Al$_{3}$CuLa$_{3}$Si$_{2}$ in P31m, Sb dopant on a Si site (SbSi), 1 in every 6 substituted / r2SCAN meta-GGA / a: 7.317 angstrom / unit-cell parameter c: 4.393 angstrom / average distance from the dopant site to its 9 nearest neighbors: 3.145 angstrom / ΔV$_{atom}$/V$_{atom}$: 2.248 %
MgZn3Se3Te in R3m / HSE06 hybrid DFT / a: 4.157 angstrom / unit-cell parameter c: 40.83 angstrom / theoretical density: 4.770 g cm⁻³ / mean distance to the closest neighbouring atom: 2.498 angstrom / minimum interatomic distance: 2.462 angstrom
As$_{4}$Cd in P2$_{1}$/c / r2SCAN meta-GGA / a: 5.497 angstrom / unit cell dimension b: 5.552 angstrom / unit-cell parameter c: 8.135 angstrom / theoretical density: 5.570 g cm⁻³ / mean distance to the closest neighbouring atom: 2.500 angstrom / conventional-cell β: 98.18 degrees
K3B6O10Cl in R3m / HSE06 hybrid DFT / a: 10.08 angstrom / unit-cell parameter c: 8.961 angstrom; vs experimental value: a = 10.075, c = 8.864 Å (296 K, diffraction)
AlPdY$_{4}$Zn$_{2}$, (10$\bar{1}$0) surface slab, approximately 7 Å thick, {211} in cubic notation / DFT (PBEsol) / a: 4.977 angstrom / unit cell dimension b: 24.33 angstrom / mean distance to the closest neighbouring atom: 2.907 angstrom / geometric thickness (center to center of the outermost atoms): 5.772 angstrom
Ba$_{2}$H$_{6}$LiNa in P4/mmm, Mg dopant on a Na site (MgNa), 1 in every 4 substituted / r2SCAN meta-GGA / a: 4.115 angstrom / unit-cell parameter c: 8.218 angstrom / average distance from the dopant site to its 6 nearest neighbors: 1.946 angstrom / ΔV$_{atom}$/V$_{atom}$: -0.714 %
HfN$_{2}$Nb$_{2}$W in P4mm, C dopant on a N site (CN) (next to 4 Hf, 1 Nb and 1 W), 1 in every 8 substituted / r2SCAN meta-GGA / a: 3.159 angstrom / unit-cell parameter c: 8.078 angstrom / average distance from the dopant site to its 6 nearest neighbors: 2.220 angstrom / ΔV$_{atom}$/V$_{atom}$: 0.817 %
Al$_{5}$As$_{7}$Ga$_{2}$ in Cm / r2SCAN meta-GGA / a: 13.31 angstrom / unit cell dimension b: 4.015 angstrom / unit-cell parameter c: 12.03 angstrom